Simulation summary

Calculations on Cu3VO4 (I-42m) (+1% uniaxial strain parallel to [100]) with MACE-MPA-0 (machine-learned potential) yield an average volume per atom of 12 Å3/atom.
With DFT (r2SCAN), we obtain for MgCdZn4O6 (P2/m) (-1.6% (001) biaxial strain) an average volume per atom of 10 Å3/atom.
Calculations on YNbO2Se2 (P-4m2) with SevenNet-l3i5 (machine-learned potential) (remark: doubtful: it relaxed to a cell whose proportions differ from the given one's by over 8%) yield an average volume per atom of 20 Å3/atom.
Calculations on ordered Hf0.25Zr0.75 (P-6m2) with DFT (PBEsol) yield an average volume per atom of 22 Å3/atom.
Calculations on PbBr2 (P3m1) with rVV10 yield an average volume per atom of 35 Å3/atom. Experimentally, PbBr2 (Pnma) has a volume of 30.32 Å³/atom (diffraction).
With DFT (PBE), we obtain for NbCrP (Pnma) an average volume per atom of 14 Å3/atom.
Calculations on CoNiO2 (P4/mmm) with DFT (PBEsol) (remark: not the ground state) yield an average volume per atom of 9 Å3/atom.
With PET-OMAD-S (machine-learned potential), we obtain for ordered Sn0.25Si0.75 (P-4m2) an average volume per atom of 23 Å3/atom.
With GFN1-xTB (tight binding), we obtain for wurtzite GaN (-1.2% uniaxial strain parallel to [1-100]) an average volume per atom of 13 Å3/atom. Experimentally, unstrained GaN (P63mc) has a volume of 11.52 Å³/atom (diffraction).
With DFT (PBEsol), we obtain for HfRu5N6 (P-6m2) an average volume per atom of 13 Å3/atom.
Calculations on PtPdGe2 (Pmn21) (-1% uniaxial strain along [100]) with DFT (PBE) yield an average volume per atom of 17 Å3/atom.
Calculations on β-MoSi2 (P6222) (+3.6% biaxial strain in the (0001) plane) with DFT (PBEsol) yield an average volume per atom of 14 Å3/atom. As measured, unstrained MoSi2 (I4/mmm) has a volume of 13.42 Å³/atom (diffraction).